| formula | symmetry | system | method | remark | highest Γ-point phonon frequency [cm^-1] | experiment |
|---|---|---|---|---|---|---|
| Ti2CAs | R3m, rhombohedral | - | PET-MAD-S 1.6 (machine-learned potential) | without LO-TO splitting | 574 | - |
| ZrHf2N | Cmmm, orthorhombic | -1.2% [010] uniaxial strain | DFT-PBEsol | without LO-TO splitting | 636 | - |
| SnPbIn2Rb2 | P4mm, tetragonal | - | HISS | without LO-TO splitting | 144 | - |
| scheelite-type BaWO4 | I41/a | +2.4% shear strain between [110] and [001] | PET-OMat-S (machine-learned potential) | without LO-TO splitting | 869 | unstrained BaWO4 (I41/a): highest zone-centre phonon = 925 cm⁻¹ (spontaneous Raman) |
| CaCu2As2 | P-3m1 | on the lattice of CaMn2As2 | DFT-PBEsol | without LO-TO splitting | 249 | - |
| ZnCdMgSe3 | R3m, rhombohedral | - | DFT-r2SCAN | without LO-TO splitting | 297 | - |
| AlIrHfSr | F-43m, cubic | - | PET-MAD-S 1.6 (machine-learned potential) | without LO-TO splitting | 268 | - |
| Au6PdMg | I4/mmm, tetragonal | - | DFT-r2SCAN | without LO-TO splitting | 247 | - |
| Al4GaInN6 | P3m1, trigonal | - | DFT-r2SCAN | without LO-TO splitting | 846 | - |
| KAg2RhF6 | R-3 | - | DFT-PBEsol | without LO-TO splitting | 505 | - |
| Ru5Mo | P-62m, hexagonal | - | DFT-HSE06 | without LO-TO splitting | 244 | - |
| GaMoNbSc | P4mm, tetragonal | +1% isotropic strain within the (110) plane | HISS | without LO-TO splitting | 286 | - |
| K2GeH6 | Fm-3m | on the lattice of K2SiH6 | DFT-HSE06 | without LO-TO splitting | 1726 | - |
| ordered Sn0.5Ge0.5C2 | P3m1, trigonal | - | DFT-PBEsol | without LO-TO splitting | 1201 | - |
| PbZnAg2Te4 | I-42m, tetragonal | at a pressure of 1 GPa | DFT-PBEsol | without LO-TO splitting | 191 | - |
| 1T-MnO2 | P-3m1, trigonal | - | rVV10 | without LO-TO splitting | 568 | MnO2 (lambda, delithiated spinel, Fd-3m): highest zone-centre phonon = 640 cm⁻¹ (powder, ex situ Raman mapping) |
| InPd6Hf | P4/mmm, tetragonal | - | DFT-r2SCAN | without LO-TO splitting | 196 | - |
| MgCd3SeTe3 | R3m | - | DFT-r2SCAN | without LO-TO splitting | 256 | - |
| AlBAs2 | P-4m2 | +1% biaxial strain in the (001) plane | DFT-PBEsol | without LO-TO splitting | 596 | - |
| TiMoN | P4/nmm | - | PET-MAD-S 1.6 (machine-learned potential) | without LO-TO splitting | 647 | - |
| Al3Rh2W | P4/mmm, tetragonal | - | DFT-PBEsol | without LO-TO splitting | 399 | - |
| Pt8Co | I4/mmm, tetragonal | at a pressure of 5 GPa | DFT-r2SCAN | without LO-TO splitting | 197 | - |
| Sc4Pb3O9 | R-3, rhombohedral | - | MACE-MPA-0 (machine-learned potential) | without LO-TO splitting | 679 | - |
| Ti2LiAs3 | P-4m2, tetragonal | - | PET-OMat-S (machine-learned potential) | without LO-TO splitting | 416 | - |
| Cu4BaP2 | Cmmm, orthorhombic | - | DFT-PBEsol | without LO-TO splitting | 344 | - |
| Ti2HfSiC4 | P3m1, trigonal | - | DFT-r2SCAN | without LO-TO splitting | 827 | - |
| B4PAsSb2 | Pmm2, orthorhombic | at a pressure of 12 GPa | DFT-PBEsol | without LO-TO splitting | 759 | - |
| Pd2La2GeAs | P-6m2, hexagonal | at a pressure of 2 GPa | PET-OMat-S (machine-learned potential) | without LO-TO splitting | 205 | - |
| ZrTe | P4/nmm, tetragonal | - | DFT-HSE06 | without LO-TO splitting | 201 | - |
| CaGeO3 perovskite | Pnma, orthorhombic | +1% [001] uniaxial strain | r2SCAN+D3(BJ) | without LO-TO splitting | 803 | - |
| MgMn4Se2Te3 | I-4m2 | - | SevenNet-0 (machine-learned potential) | without LO-TO splitting | 239 | - |
| AcNaTe2 | P6_3/mmc, hexagonal | - | PET-MAD-S 1.6 (machine-learned potential) | without LO-TO splitting | 144 | - |